Computed values

Task: estimate the PET-OMAD-S (machine-learned potential) result for NbTaZr2N4 (space group #25).
Answer: B0 267 GPa

Task: estimate the DFT (PBEsol) result for MgZnO2 (space group R-3m).
Answer: lattice parameter along the a axis 3.006 Å, unit-cell parameter c 14.62 Å, crystallographic density Dx 5.300 g/cm3, mean nearest-neighbor separation 2.111 Å and separation of the closest pair of atoms 2.102 Å

Task: estimate the DFT-LDA result for a nanosheet of 1T-hafnium disulphide (space group #164) (2 ML).
Answer: EA 5.46 eV

Q: What does LAK give for TiCdCl6 (space group #5) (remark: doubtful: it includes the strain energy of another functional's geometry)?
A: The ΔEf is -1.72 eV per atom.

Task: estimate the DFT (PBE) result for the (001) face of GaW4S8 (space group #216) (4.9 Å thick film).
Answer: average DOS within approximately ±0.2 eV of the Fermi level 0.403 states/eV per atom

Task: estimate the DFT (PBEsol) result for a nanosheet of Mo2S3Te.
Answer: EA 3.88 eV

Task: estimate the optB88-vdW result for a neutral vacancy on the Cl sublattice (2-fold site) in zirconium(IV) chloride (space group #13) (supercell of 30 atoms).
Answer: theoretical largest spacing between adjacent energy levels near the Fermi level 2.483 eV and theoretical occupied-unoccupied gap 0.679 eV

Q: What does PBE+rVV10L give for a nanosheet of WTaS4 (space group #12) (2 ML)?
A: The theoretical Eg is 0.00 eV.

Task: estimate the DFT (PBE) result for a neutral vacancy on the Ga sublattice (site 1 of 2) in AlGaInP3 (space group #156) (supercell of 36 atoms).
Answer: average outward displacement of the defect's nearest neighbors -0.036 Å and greatest distance moved by any host atom 0.088 Å

Task: estimate the PET-MAD-S 1.6 (machine-learned potential) result for AgLiF2 (space group #166).
Answer: ΔEf -2.15 eV per atom

Q: What does r2SCAN meta-GGA give for a S atom occupying a Cl lattice site in VRbCl3 (space group #194) (8.33% S doping) (remark: doubtful)?
A: The theoretical largest spacing between adjacent energy levels near the Fermi level is 0.564 eV.

Q: What does r²SCAN+D3(BJ) give for Be2BrCl3 (space group #8)?
A: The hole effective mass mh* harmonically averaged over directions is 3.543 m_0 and the ΔH_mix relative to BeBr2 (Ibam) and BeCl2 (Ibam) is 2.464 meV/atom.

Q: What does DFT (PBE) give for the (11-20) face of InBP2 (space group #160) (3.6 Å thick film)?
A: The ionization potential (IP) is 5.21 eV.

Task: estimate the DFT (PBEsol) result for B substituting for C in Si2CO6 (space group C2) (16.7% B).
Answer: cell spin magnetic moment 1 μ_B and max. atomic spin moment ms 0.143 μ_B

Task: estimate the DFT (PBE) result for the (100) surface of PtPdGe2 (space group Pmn21) (7.3 Å film).
Answer: work function φ 4.59 eV

Task: estimate the DFT (PBE) result for rutile-type ruthenium(IV) oxide.
Answer: ΔEf -1.02 eV per atom
Experiment gives it a formation enthalpy of -72.8 kcal/mol (298 K).

Q: What does WC give for the (10-11) surface of Cu4Al (space group R-3m) (9.2 Å film) (remark: doubtful: it includes the strain energy of another functional's geometry)?
A: The specific surface energy is 1.41 J/m^2.

Task: estimate the DFT-LDA result for MoWTe4 (space group #51) (remark: doubtful: it includes the strain energy of another functional's geometry).
Answer: ΔEf -0.19 eV per atom

Task: estimate the DFT (PBE) result for FeNi (space group #66).
Answer: volume per atom 11.3 A^3/atom
Experimentally, FeNi (P4/mmm) has a volume of 11.49 Å³/atom (diffraction).

Q: What does DFT (PBEsol) give for V3TiO8 (space group #12)?
A: The volume per atom is 9.8 A^3/atom.

Task: estimate the HSE06@PBE result for neutral O at an interstitial site in matlockite-type CaFBr (supercell of 24 atoms).
Answer: theoretical largest spacing between adjacent energy levels near the Fermi level 4.100 eV and theoretical occupied-unoccupied gap 4.100 eV

Task: estimate the DFT-LDA result for a Fe atom occupying a Ga lattice site in ZB gallium(III) arsenide (1/16 substitution) (remark: doubtful: the moment doesn't fit the electron count, so bands are partly filled on this k-mesh).
Answer: cell spin magnetic moment 3.889 μ_B and max. atomic spin moment ms 2.913 μ_B

Q: What does PBE+D3(BJ) give for the (11-20) face of In4As3Sb (space group #156) (6.7 Å thick film) (remark: doubtful: it includes the strain energy of another functional's geometry)?
A: The specific surface energy is 0.58 J/m^2.

Q: What does DFT (PBEsol) give for a (0001) film of SrCd2P2 (about 15 Å thick (on the ordered crystal's own axes), with Mg for the outermost Cd)?
A: The EA is 2.85 eV.

Q: What does rev-vdW-DF2 give for a Sb atom occupying a Ge lattice site in W2GeSi3 (space group #10) (1/4 substitution) (remark: doubtful: it includes the strain energy of another functional's geometry)?
A: The substitution energy is 2.01 eV.

Task: estimate the SevenNet-0 (machine-learned potential) result for CrTiN2 (space group #123).
Answer: Hill shear modulus 88.36 GPa, E_Hill 242.7 GPa, c11 417.5 GPa, c12 324.9 GPa, c13 194.2 GPa and c33 614.7 GPa

Task: estimate the PET-MAD-S 1.6 (machine-learned potential) result for Na3LiGa4S8 (space group P-4).
Answer: volume per atom 22.3 A^3/atom

Task: estimate the PET-OMat-S (machine-learned potential) result for Ni2FeBi3S8 (space group #166).
Answer: Hill shear modulus 27.39 GPa, E_Hill 70.84 GPa, c11 89.32 GPa, c12 37.88 GPa, c13 38.92 GPa and c33 105.1 GPa

Q: What does DFT (PBEsol) give for the (100) face of PtK2H4 (space group #139) (8.5 Å thick film)?
A: The film thickness (nucleus to nucleus) is 7.869 Å and the separation of the closest pair of atoms is 1.639 Å.

Q: What does r2SCAN meta-GGA give for O substituting for N (site 3 of 4) in Zr3NbN4 (space group I4/mmm) (12.5% O)?
A: The average DOS within approximately ±0.4 eV of the Fermi level is 0.389 states/eV per atom.

Task: estimate the MACE-MPA-0 (machine-learned potential) result for NiPt2Co (space group #47).
Answer: volume per atom 13.5 A^3/atom

Q: What does vdW-DF-C09 give for an Y atom occupying a Zr lattice site in anatase-type zirconium dioxide (1/10 substitution) (remark: doubtful: it includes the strain energy of another functional's geometry)?
A: The substitution energy is 2.66 eV.